{"formula": "rhombohedral LiAgPb2Cl6", "sg": "R3, rhombohedral", "xc": "DFT-PBEsol", "volume per atom [Å3/atom]": 25.5}
{"formula": "rhombohedral In2Ga2PSb3", "sg": "R-3m, rhombohedral", "xc": "DFT-r2SCAN", "volume per atom [Å3/atom]": 24.0}
{"formula": "FeOI", "sg": "P2/c", "xc": "r²SCAN+rVV10", "volume per atom [Å3/atom]": 20.4}
{"formula": "monoclinic SnTeSe4", "sg": "C2/m, monoclinic", "xc": "r²SCAN+D3(BJ)", "volume per atom [Å3/atom]": 26.9}
{"formula": "A15 V3Pd", "case": "uniaxial strain ε = +0.5% along [111]", "xc": "r²SCAN+D3(BJ)+SOC", "volume per atom [Å3/atom]": 13.4, "experimental value": "unstrained V3Pd (Pm-3n): volume 13.96 Å³/atom (diffraction)"}
{"formula": "Tl3ClBr2", "sg": "P-3m1", "xc": "DFT-r2SCAN", "volume per atom [Å3/atom]": 35.9}
{"formula": "Sn2ZnSb2", "sg": "P3m1", "xc": "SCAN+rVV10", "volume per atom [Å3/atom]": 27.0}
{"formula": "Ge3Si6C5", "sg": "R3m", "xc": "r²SCAN+rVV10", "volume per atom [Å3/atom]": 12.8}
{"formula": "Hf2Al2NbN5", "sg": "R-3m", "xc": "HISS", "volume per atom [Å3/atom]": 10.1}
{"formula": "trigonal VMo2Si2C5", "sg": "P3m1, trigonal", "xc": "SevenNet-l3i5 (machine-learned potential)", "volume per atom [Å3/atom]": 11.5}
{"formula": "Ba3In2O5Se", "sg": "P4/mmm", "xc": "DFT (LDA)", "volume per atom [Å3/atom]": 18.2}
{"formula": "InGaAlSb3", "sg": "I4mm", "xc": "PET-MAD-S 1.6 (machine-learned potential)", "volume per atom [Å3/atom]": 26.9}
{"formula": "orthorhombic Nb5Mn", "sg": "Cmmm, orthorhombic", "xc": "optB88-vdW", "volume per atom [Å3/atom]": 16.9}
{"formula": "hexagonal Hf4ZnGaN2", "sg": "P-6m2, hexagonal", "case": "uniaxial strain ε = +2% along [11-20]", "xc": "DFT-PBEsol", "volume per atom [Å3/atom]": 15.3}
{"formula": "hexagonal Ba3SrNb2O9", "sg": "P6_3/mmc, hexagonal", "case": "+1% equibiaxial strain in (0001)", "xc": "SevenNet-l3i5 (machine-learned potential)", "volume per atom [Å3/atom]": 17.5, "experimental value": "unstrained Ba3SrNb2O9 (P63/mmc): volume 16.33 Å³/atom (diffraction)"}
{"formula": "rhombohedral CsLuS2", "sg": "R-3m, rhombohedral", "xc": "PET-OMat-S (machine-learned potential)", "volume per atom [Å3/atom]": 28.1}
{"formula": "monoclinic MoAu3Ni", "sg": "C2/c, monoclinic", "xc": "EAM (force field)", "volume per atom [Å3/atom]": 16.0}
{"formula": "Hf2VPt", "sg": "P4/mmm", "xc": "DFT (LDA)", "volume per atom [Å3/atom]": 16.8}
{"formula": "hexagonal SrPtO3", "sg": "P6_3/mmc, hexagonal", "xc": "DFT-r2SCAN", "volume per atom [Å3/atom]": 14.0}
{"formula": "orthorhombic NaHS (sodium bisulfide)", "sg": "Pmc2_1, orthorhombic", "xc": "DFT (LDA)", "volume per atom [Å3/atom]": 19.8}
{"formula": "theta-aluminium oxide", "case": "uniaxial strain ε = +2.4% along [100]", "xc": "MACE-MPA-0 (machine-learned potential)", "volume per atom [Å3/atom]": 9.8, "experimental value": "unstrained Al2O3 (C2/m): volume 9.37 Å³/atom (diffraction)"}
{"formula": "orthorhombic Ni2In", "sg": "Cmcm, orthorhombic", "xc": "PET-MAD-S 1.6 (machine-learned potential)", "volume per atom [Å3/atom]": 13.5, "experimental value": "Ni2In (P63/mmc): volume 13.56 Å³/atom (diffraction)"}
{"formula": "triclinic BeAg2GeTe3S", "sg": "P1, triclinic", "xc": "DFT (LDA)", "volume per atom [Å3/atom]": 24.5}
{"formula": "FePt4Zn", "sg": "P4/mmm", "case": "-3% biaxial strain in the (001) plane", "xc": "SCAN+rVV10", "volume per atom [Å3/atom]": 13.6}